{"formula": "Ru2Ge3", "sg": "C2/c, monoclinic", "xc": "PET-OMat-S (machine-learned potential)", "K_0 [GPa]": 123}
{"formula": "SnNi4Ag", "sg": "F-43m, cubic", "xc": "SevenNet-l3i5 (machine-learned potential)", "K_0 [GPa]": 168}
{"formula": "TaAgGa2", "sg": "P4/mmm", "xc": "PBEsol", "K_0 [GPa]": 151}
{"formula": "ZrCo5", "sg": "Cmmm", "xc": "EAM (force field)", "K_0 [GPa]": 171}
{"formula": "Hf4Ru5Ga", "sg": "P4/mmm", "xc": "r2SCAN", "K_0 [GPa]": 212}
{"formula": "AgSmGe", "sg": "Cmc2_1, orthorhombic", "xc": "PET-OMat-S (machine-learned potential)", "K_0 [GPa]": 74}
{"formula": "VMn3Ag3Te8", "sg": "R-3m, rhombohedral", "xc": "PBEsol", "K_0 [GPa]": 53}
{"formula": "MgB2GeN4", "sg": "I-42m, tetragonal", "xc": "PBEsol", "K_0 [GPa]": 248}
{"formula": "Ga3Zn4MnY2", "sg": "P-4m2, tetragonal", "xc": "PET-OMat-S (machine-learned potential)", "K_0 [GPa]": 75}
{"formula": "Ni2MnNb", "sg": "I4/mmm, tetragonal", "xc": "MACE-MPA-0 (machine-learned potential)", "K_0 [GPa]": 157}
{"formula": "In3AgP2Te2", "sg": "P-4m2, tetragonal", "xc": "SevenNet-l3i5 (machine-learned potential)", "K_0 [GPa]": 43}
{"formula": "MoTi", "sg": "Pmmn, orthorhombic", "xc": "EAM (force field)", "K_0 [GPa]": 166}
{"formula": "Al7Ir5", "sg": "P3m1, trigonal", "xc": "SevenNet-0 (machine-learned potential)", "K_0 [GPa]": 228}
{"formula": "Ga2CuS4", "sg": "P-3m1, trigonal", "xc": "rVV10", "K_0 [GPa]": 44}
{"formula": "Pb4Ni3Pt2", "sg": "P3m1, trigonal", "case": "lattice fixed to that of Pt2Ni3Sn4", "xc": "PBEsol", "K_0 [GPa]": 178}
{"formula": "BiIn2Te", "sg": "P4/mmm, tetragonal", "xc": "HSE06", "K_0 [GPa]": 48}
{"formula": "GaZnNb", "sg": "P6_3/mmc, hexagonal", "xc": "PBEsol", "K_0 [GPa]": 152}
{"formula": "Hg2Cd5Se7", "sg": "R3m, rhombohedral", "xc": "SevenNet-l3i5 (machine-learned potential)", "K_0 [GPa]": 44}
{"formula": "Sc2Hf2O7", "sg": "Fd-3m", "xc": "SevenNet-l3i5 (machine-learned potential)", "K_0 [GPa]": 168}
{"formula": "CoWAs2", "sg": "P63/mmc", "xc": "PET-OMat-S (machine-learned potential)", "K_0 [GPa]": 169}
{"formula": "CsCoBr3", "sg": "Pm-3m", "xc": "PET-OMat-S (machine-learned potential)", "remark": "not the ground state", "K_0 [GPa]": 27}
{"formula": "HgCdBeSe3", "sg": "Cm, monoclinic", "xc": "PET-MAD-S 1.6 (machine-learned potential)", "K_0 [GPa]": 55}
{"formula": "MnNi7", "sg": "R-3m", "xc": "PET-OMat-S (machine-learned potential)", "K_0 [GPa]": 193}
{"formula": "In5NAs3Sb", "sg": "R3m, rhombohedral", "xc": "PET-OMat-S (machine-learned potential)", "K_0 [GPa]": 48}
{"formula": "Li2NaKRb4Te4", "sg": "I-42m, tetragonal", "xc": "PBEsol", "K_0 [GPa]": 17}
{"formula": "Ru4GaGe3", "sg": "R3", "xc": "SevenNet-l3i5 (machine-learned potential)", "K_0 [GPa]": 151}
{"formula": "AuSn", "sg": "Pm-3m, cubic", "xc": "PBEsol", "K_0 [GPa]": 93}
{"formula": "Co6MoNb", "sg": "P4/mmm, tetragonal", "xc": "MACE-MPA-0 (machine-learned potential)", "K_0 [GPa]": 206}
{"formula": "SnHgCuAuTe4", "sg": "I-4, tetragonal", "xc": "SevenNet-0 (machine-learned potential)", "K_0 [GPa]": 41}
{"formula": "SnO2", "sg": "I-42d, tetragonal", "xc": "LDA", "remark": "doubtful: it relaxed to a cell whose proportions differ from the given one's by over 8%", "K_0 [GPa]": 9, "expt.": "SnO2 (P42/mnm): bulk modulus = 203 GPa (polycrystal, ultrasonic)"}
{"formula": "Cu2MgF8", "sg": "I422, tetragonal", "xc": "PET-MAD-S 1.6 (machine-learned potential)", "K_0 [GPa]": 55}
{"formula": "C11H24Cl6In2Te2", "sg": "P-1, triclinic", "xc": "rVV10", "K_0 [GPa]": 11}